First-principles data

AgBiP2S6 (space group P-1), on the r2SCAN+rVV10 structure | G0W0@r²SCAN | calculated direct band gap 2.28 eV [experiment: band gap = 1.7 eV (powder, 295 K, diffuse reflectance)]
tetragonal LB4 (Li$_2$B$_4$O$_7$) (space group I4$_1$cd) | r²SCAN+rVV10 | calculated direct band gap 6.81 eV [experiment: optical gap = 7.3 eV (absorption edge)]
modified-fluorite ruthenia | PBE0 | calculated direct band gap 2.22 eV
NaAsS2 (space group P21/c), on the r2SCAN structure | HSE06 | calculated direct band gap 2.02 eV [experiment: band gap = 2.23 eV]
caesium silver indium chloride double perovskite (space group Fm$\bar{3}$m) | LDA | calculated direct band gap 0.60 eV
monoclinic SnTl$_2$S$_3$ (space group C2/m), on the r2SCAN+rVV10 structure | B3LYP | calculated direct band gap 1.89 eV [experiment: band gap = 1.44 eV (monoclinic)]
SrGa2S4 (space group Fddd), on the r2SCAN structure | G0W0@HSE06 | calculated direct band gap 4.89 eV
cubic double perovskite barium yttrium tantalate | HSE06, corrected for spin-orbit coupling | calculated direct band gap 4.93 eV [experiment: band gap = 4.6 eV (powder, diffuse reflectance)]
CsSc(SeO3)2 (space group Pnma), on the r2SCAN structure | G0W0@r²SCAN | calculated direct band gap 7.22 eV [experiment: optical gap = 5.2 eV (298 K, UV-vis diffuse reflectance)]
bowieite (dirhodium trisulfide) | r²SCANh | calculated direct band gap 1.10 eV [experiment: band gap = 0.8 eV (300 K, thermal activation)]
ferruccite (sodium borofluoride) (space group Cmcm) | HSE06+D3 | calculated direct band gap 10.73 eV
Pb7O4(BO3)Br3 (space group C2/c) | BLYP (remark: it relaxed far from the starting structure) | calculated direct band gap 2.36 eV
delta-dierbium trisulfide, on the r2SCAN structure | r²SCAN0 (remark: 4f levels left out) | calculated direct band gap 3.23 eV [experiment: band gap = 2.58 eV (monoclinic, single crystal)]
orthorhombic perovskite samarium scandium oxide | rev-vdW-DF2 (remark: 4f levels left out) | calculated direct band gap 4.41 eV [experiment: SmScO3 (Pnma): band gap = 5.55 eV (film, ellipsometry)]
chalcopyrite-type zinc tin diphosphide | r²SCAN0 | calculated direct band gap 2.65 eV [experiment: band gap = 1.45 eV (chalcopyrite, 300 K, direct, undoped)]
CsH2PO4 (space group P21/m) | r²SCAN+D3 | calculated direct band gap 6.21 eV
almandine (Al$_2$Fe$_3$Si$_3$O$_{12}$) | r²SCAN+D3 (remark: D3 may have made this false) | calculated direct band gap 0.84 eV
orthorhombic strontium dihydroxide (Sr(OH)$_2$) (space group Pnma) | BEEF-vdW | calculated direct band gap 4.26 eV
karrooite (magnesium dititanate), on the r2SCAN structure | LAK | calculated direct band gap 3.46 eV [experiment: band gap = 3.4 eV (pseudobrookite)]
spinel cadmium iron oxide | optB86b-vdW | calculated direct band gap 0.50 eV [experiment: CdFe2O4 (alloy, Fd-3m): smallest direct gap = 2.1 eV (film, 130 nm, optical absorption)]
tetragonal lanthanum oxytelluride (La$_2$O$_2$Te) (space group I4/mmm), on the r2SCAN structure | G0W0@PBE | calculated direct band gap 3.75 eV
tetragonal Cs$_5$P$_5$Se$_{12}$ (space group P$\bar{4}$), on the r2SCAN+rVV10 structure | LAK | calculated direct band gap 2.02 eV [experiment: optical gap = 2.17 eV (approximate, absorption edge)]
orthorhombic PbVO$_5$SeF (space group Pbca) | PBE | calculated direct band gap 2.84 eV
chalcocyanite (cupric sulfate) | vdW-DF3-opt2 | calculated direct band gap 0.52 eV